Calculated properties

In3GaP3As (space group Cm), +1.2% biaxial strain in the (001) plane | r2SCAN meta-GGA | volume per atom: 25.3 Å³/atom
Ga5PAs4 (space group R3m) | GFN1-xTB (tight binding) | volume per atom: 23.7 Å³/atom
CuNdSi (space group P63/mmc) | DFT (PBEsol) | volume per atom: 19.5 Å³/atom; vs measured: volume 20.01 Å³/atom (diffraction)
HfZnNiAl (space group P63mc) | SOGGA | volume per atom: 14.8 Å³/atom